{"formula": "orthorhombic ZrSrO3", "sg": "Pnma", "xc": "r2SCAN", "unit cell dimension a [Å]": 5.840, "unit-cell edge length b [Å]": 8.209, "c [Å]": 5.794, "experiment": "a = 5.821, b = 8.208, c = 5.801 Å (orthorhombic perovskite, Pnma setting, powder XRD, on the paper's own axes)"}